Computed values

Within DFT-r2SCAN, NiAs-type PtSb is found to have a density of states within about 0.2 eV of the Fermi level of 0.445 states/eV per atom and a mean Fermi velocity of 7.923 10⁵ m/s.
CoPdSi2 (P21) (uniaxial strain ∥ [100]: +1.2%) was studied in DFT-r2SCAN, where its density of states within about 0.2 eV of the Fermi level equals 0.399 states/eV per atom, its energy relative to the unstrained cell equals 0.709 meV/atom and its uniaxial stress, positive in tension equals 1.488 GPa.
Within AM05, VGeSi (Fdd2) is found to have a density of states within about 0.2 eV of the Fermi level of 0.605 states/eV per atom.
WPI (P-6m2) was studied in DFT (LDA), where its density of states within about 0.2 eV of the Fermi level equals 0.641 states/eV per atom.
Within WC, WC-type NbN (P-6m2) (uniaxial strain ∥ [0001]: +2%) is found to have a density of states within about 0.2 eV of the Fermi level of 0.103 states/eV per atom, an energy relative to the unstrained cell of 9.762 meV/atom and a uniaxial stress, positive in tension of 14.62 GPa.
ThGeSe (I4/mmm) (uniaxial strain ∥ [100]: +1.2%) was studied in WC (remark: doubtful), where its density of states within about 0.2 eV of the Fermi level equals 0.185 states/eV per atom.
Within rev-vdW-DF2, CdSiP2 (R3m) (on the lattice of PbSiP2) is found to have a density of states within about 0.2 eV of the Fermi level of 0.462 states/eV per atom and a mean Fermi velocity of 3.463 10⁵ m/s.
Within RPBE, a sheet of Cr3S4 is found to have a density of states within about 0.2 eV of the Fermi level of 0.580 states/eV per atom, a spin polarisation near the Fermi level of 62.91 % and a largest spin moment on one atom of 3.217 μB.
Within DFT-r2SCAN, Sc2V2GeSi (P4mm) (uniaxial strain ∥ [100]: +2%) is found to have a density of states within about 0.2 eV of the Fermi level of 0.558 states/eV per atom, a spin polarisation near the Fermi level of 23.26 % and a largest spin moment on one atom of 0.257 μB.
WTi3 (P2/m) was studied in DFT (LDA), where its density of states within about 0.2 eV of the Fermi level equals 1.407 states/eV per atom and its mean Fermi velocity equals 2.368 10⁵ m/s.
Within revPBE, Co2PtPd (Pmmm) is found to have a density of states within about 0.2 eV of the Fermi level of 1.150 states/eV per atom, a mean Fermi velocity of 3.066 10⁵ m/s, a spin polarisation near the Fermi level of -71.03 % and a largest spin moment on one atom of 1.888 μB.
Within DFT-PBE, NaCl-type YAs (at a pressure of 1.5 GPa) is found to have a density of states within about 0.2 eV of the Fermi level of 0.112 states/eV per atom.
Within GFN1-xTB (tight binding), Si4CGe3 (Amm2) (-3% uniaxial strain along [100]) is found to have a density of states within about 0.2 eV of the Fermi level of 0.160 states/eV per atom, an energy relative to the unstrained cell of 5.620 meV/atom and a uniaxial stress, positive in tension of -3.164 GPa.
Within DFT-PBEsol, NiAl5 (C2/m) (uniaxial strain ∥ [100]: -1.5%) is found to have a density of states within about 0.2 eV of the Fermi level of 0.367 states/eV per atom.
NbP (P-6m2) was studied in SCAN, where its density of states within about 0.2 eV of the Fermi level equals 0.239 states/eV per atom and its mean Fermi velocity equals 3.343 10⁵ m/s.
Within DFT-r2SCAN, TiAl2 (Fm-3m) (in the PtAl2 lattice) is found to have a density of states within about 0.2 eV of the Fermi level of 0.540 states/eV per atom and a mean Fermi velocity of 5.016 10⁵ m/s.
Ta2NbAl6 (C222) was studied in DFT (LDA), where its density of states within about 0.2 eV of the Fermi level equals 0.722 states/eV per atom.
Cs (Im-3m) was studied in DFT-r2SCAN, where its density of states within about 0.2 eV of the Fermi level equals 1.170 states/eV per atom and its mean Fermi velocity equals 6.157 10⁵ m/s.
Within DFT-PBE, K4Cd2CS2 (P4/mmm) (at a pressure of 1 GPa) is found to have a density of states within about 0.2 eV of the Fermi level of 0.490 states/eV per atom.
Within DFT-PBE, RuSi2 (Fm-3m) is found to have a density of states within about 0.2 eV of the Fermi level of 0.780 states/eV per atom and a mean Fermi velocity of 5.345 10⁵ m/s.
Within DFT (LDA), a 2D sheet of TiSiTe (in the ZrSiTe lattice) is found to have a density of states within about 0.2 eV of the Fermi level of 0.408 states/eV per atom.
Cs3Sr (Pm-3m) was studied in DFT-PBEsol, where its density of states within about 0.2 eV of the Fermi level equals 1.317 states/eV per atom, its mean Fermi velocity equals 3.061 10⁵ m/s, its shear modulus (Hill average) equals 1.47 GPa, its Young's modulus (Hill average) equals 3.81 GPa, its elastic constant C11 equals 3.74 GPa and its elastic constant C12 equals 2.74 GPa.
Pt2AuAg (P2/m) (applied [010]–[001] shear of +1.8%) was studied in DFT (LDA), where its density of states within about 0.2 eV of the Fermi level equals 0.473 states/eV per atom, its energy relative to the unstrained cell equals 0.808 meV/atom and its shear stress equals 0.932 GPa.
TaNbNi2Al4 (Cm) was studied in DFT-PBEsol, where its density of states within about 0.2 eV of the Fermi level equals 0.755 states/eV per atom.
Within DFT-PBE, rock salt YSe (Fm-3m) is found to have a density of states within about 0.2 eV of the Fermi level of 0.522 states/eV per atom, a mean Fermi velocity of 8.096 10⁵ m/s, a shear modulus (Hill average) of 30.25 GPa, a Young's modulus (Hill average) of 80.45 GPa, an elastic constant C11 of 191.1 GPa and an elastic constant C12 of 22.67 GPa.
Within optB88-vdW, FeB-type TiSi is found to have a density of states within about 0.2 eV of the Fermi level of 0.320 states/eV per atom.
Within PW91, CoFe3 (P4/mmm) is found to have a density of states within about 0.2 eV of the Fermi level of 0.670 states/eV per atom, a mean Fermi velocity of 3.044 10⁵ m/s, a spin polarisation near the Fermi level of 12.73 % and a largest spin moment on one atom of 2.534 μB.
Sn5SSe2Te2 (Imm2) (on the lattice of Ge5SSe2Te2) was studied in DFT-PBEsol, where its density of states within about 0.2 eV of the Fermi level equals 0.149 states/eV per atom.
Within DFT (LDA), PdSnSb2 (R3m) is found to have a density of states within about 0.2 eV of the Fermi level of 0.420 states/eV per atom and a mean Fermi velocity of 6.978 10⁵ m/s.
Within SCAN, TiNb3Ru4 (Cmmm) (uniaxial strain ∥ [100]: +2%) is found to have a density of states within about 0.2 eV of the Fermi level of 0.952 states/eV per atom.
As measured, unstrained LaCo5 (P6/mmm) has an ordered moment of 1.76 μB (for Co, 293 K, time-of-flight neutron powder diffraction). Within WC, CaCu5-type LaCo5 ((0001) plane strained biaxially by +1.5%) is found to have a density of states within about 0.2 eV of the Fermi level of 1.695 states/eV per atom, a spin polarisation near the Fermi level of -80.18 % and a largest spin moment on one atom of 1.504 μB.
WReS4 (P-6m2) (at a pressure of 4.5 GPa) was studied in rev-vdW-DF2, where its density of states within about 0.2 eV of the Fermi level equals 0.527 states/eV per atom and its largest spin moment on one atom equals 0.000 μB.